Computed values

| Compound | Space group | System | Theory | Remark | Result | experimental value |
|---|---|---|---|---|---|---|
| B1 ZnO | - | initial structure: rock salt | DFT-PBE | - | cell volume per atom 10.1 Å3/atom | ZnO (P63mc): volume 11.90 Å³/atom (293 K, diffraction) |
| ordered Si$_{0.5}$Ge$_{0.5}$O$_{2}$ | Cmmm | - | DFT-PBEsol | without LO-TO splitting | highest Γ-point phonon frequency 872 1/cm | - |
| InGaAlSb3 | P3m1 | +0.75% uniaxial strain along [1-100] | DFT-PBE | - | strain energy per atom 0.324 meV atom⁻¹; σ (uniaxial, tension positive) 0.465 GPa | - |
| Li2PbNP | P4/mmm | on the lattice of Li2PbNAs | DFT-PBE | - | bulk modulus 50 GPa | - |
| CuGaSSe | Cc | - | PBE+D4 | doubtful: the gap is so narrow that the bands may be inverted | m$_{h}$* (harmonic average over directions) 0.182 m0 | - |
| Fe2PdCu | P3m1 | - | DFT-PBEsol | - | cell volume per atom 12.4 Å3/atom | - |
| wurtzite MgTe | - | - | DFT-PBE | - | cell volume per atom 34.4 Å3/atom | volume 32.42 Å³/atom (diffraction) |
| PtAgCuAl | Pmmm | under uniaxial strain of +1.6% in the [010] direction | optB88-vdW | - | cell volume per atom 14.8 Å3/atom | - |
| ordered Sn$_{0.25}$Si$_{0.75}$O$_{2}$ | Cmmm | Cmmm-type ordering | DFT-PBE | - | cell volume per atom 9.1 Å3/atom | - |
| MgLa$_{2}$O$_{4}$ | I4/mmm | under uniaxial strain of +0.8% in the [110] direction | DFT-PBE | - | m$_{e}$* 0.57 m0 | - |
| W$_{2}$Mo$_{2}$S$_{3}$Se$_{5}$ | Pm | - | DFT (LDA) | - | calculated E$_{g}$ (direct) 1.097 eV | - |
| InGe$_{2}$SbS$_{5}$ | - | freestanding sheet, ε$_{biax}$ = +3.6% in plane | DFT-r2SCAN | - | m$_{e}$* 0.31 m0 | - |
| Te | Pm$\bar{3}$m | - | DFT-PBEsol | - | cell volume per atom 31.0 Å3/atom | Te (P3121): volume 33.99 Å³/atom (diffraction) |
| AuAg$_{2}$Sn$_{2}$ | Aea2 | - | DFT-PBEsol | - | lattice parameter a 7.289 Å; b-axis lattice constant 6.202 Å; length of lattice vector c 9.430 Å; D$_{calc}$ 10.13 g/cm3; nearest-neighbor distance averaged over all atoms 2.762 Å | - |
| B2 MgSc | Pm-3m | - | PET-MAD-S 1.6 (machine-learned potential) | - | modulus of rigidity (Hill average) 32.03 GPa; Young's modulus E in the Hill approximation 79.68 GPa; elastic stiffness coefficient c$_{11}$ 69.63 GPa; elastic stiffness coefficient c$_{12}$ 42.94 GPa; elastic stiffness coefficient c$_{44}$ 56.76 GPa; Poisson's ratio (Voigt–Reuss–Hill average) 0.244 | - |
| TaMnAl$_{10}$ | P312 | - | PET-OMat-S (machine-learned potential) | - | modulus of rigidity (Hill average) 71.59 GPa; Young's modulus E in the Hill approximation 175.4 GPa; elastic stiffness coefficient c$_{11}$ 186.9 GPa; elastic stiffness coefficient c$_{12}$ 52.42 GPa; elastic stiffness coefficient c$_{13}$ 68.96 GPa; elastic stiffness coefficient c$_{33}$ 205.6 GPa | - |
| pyrochlore AgTaO$_{3}$ | Fd$\bar{3}$m | -2.4% biaxial strain parallel to (110) | MACE-MPA-0 (machine-learned potential) | - | strain energy per atom 12.38 meV atom⁻¹; average in-plane stress (σ$_{xx}$ + σ$_{yy}$)/2 (tensile > 0) -5.647 GPa | - |
| Hf$_{3}$TiNb$_{2}$N$_{6}$ | C2/m | under uniaxial strain of -1.5% in the [001] direction | DFT-r2SCAN | - | density of states N(E) averaged over approximately E$_{F}$ ± 0.4 eV 0.340 states/eV per atom; strain energy per atom 3.131 meV atom⁻¹; σ (uniaxial, tension positive) -5.915 GPa | - |
| RuNiAl$_{2}$ | P4/mmm | - | PET-OMat-S (machine-learned potential) | - | modulus of rigidity (Hill average) 96.77 GPa; Young's modulus E in the Hill approximation 244.1 GPa; elastic stiffness coefficient c$_{11}$ 265.9 GPa; elastic stiffness coefficient c$_{12}$ 124.7 GPa; elastic stiffness coefficient c$_{13}$ 114.2 GPa; elastic stiffness coefficient c$_{33}$ 297.0 GPa | - |
| CuAu-I ordered Ga$_{0.5}$In$_{0.5}$As | - | pressure: 1.5 GPa | DFT-r2SCAN | - | calculated E$_{g}$ (direct) 0.436 eV | Ga0.5In0.5As (alloy, F-43m) at ambient pressure: band gap 0.81 eV |
| wurtzite ZnS | P63mc | - | DFT (LDA) | - | bulk modulus 87 GPa | bulk modulus 80 GPa (energy-dispersive x-ray diffraction in a diamond anvil cell) |
| MgAuSn | F$\bar{4}$3m | keeping the MgCuSn lattice | DFT-PBE | - | density of states N(E) averaged over approximately E$_{F}$ ± 0.2 eV 0.319 states/eV per atom; average v$_{F}$ 10.61 10⁵ m/s; modulus of rigidity (Hill average) 32.10 GPa; Young's modulus E in the Hill approximation 88.58 GPa; elastic stiffness coefficient c$_{11}$ 158.3 GPa; elastic stiffness coefficient c$_{12}$ 104.9 GPa | - |
| Cu$_{2}$NCl | P4$_{2}$ | - | SevenNet-l3i5 (machine-learned potential) | - | formation energy 0.31 eV atom⁻¹ | - |
| SnPbZrTiO$_{6}$ | Imm2 | - | DFT-PBEsol | - | formation energy -2.47 eV atom⁻¹ | - |
| GaSe | - | sheet, -1% biaxial strain in its plane | DFT (LDA) | - | calculated E$_{g}$ (direct) 2.534 eV | - |
| InOBr | Fddd | - | DFT-PBEsol | doubtful: it includes the strain energy of another functional's geometry | formation energy -0.95 eV atom⁻¹ | - |
| AlSb | F-43m | +1% uniaxial strain along [111], other dimensions held | DFT-HSE06 | - | calculated E$_{g}$ (direct) 2.220 eV | unstrained AlSb (F-43m): smallest direct gap 2.22 eV (300 K, optical) |
| NiCu$_{2}$Al | F$\bar{4}$3m | pressure: 6 GPa | DFT-PBE | - | calculated E$_{gap}$ 0.00 eV | - |
| In$_{5}$GaP$_{6}$ | P31m | - | DFT-PBE | - | cell volume per atom 25.4 Å3/atom | - |
| CaMnSnO$_{4}$ | Imma | under uniaxial strain of +3% in the [100] direction | DFT-PBE | - | cell volume per atom 14.2 Å3/atom | - |
| TlAg$_{2}$I$_{3}$ | Cmcm | - | r2SCAN+rVV10 | - | calculated E$_{gap}$ 2.56 eV | - |
| 33R-SiC | R3m | +0.5% uniaxial strain along [1-100] | PET-MAD-S 1.6+D3(BJ) (machine-learned potential) | - | strain energy per atom 0.356 meV atom⁻¹; σ (uniaxial, tension positive) 2.188 GPa | - |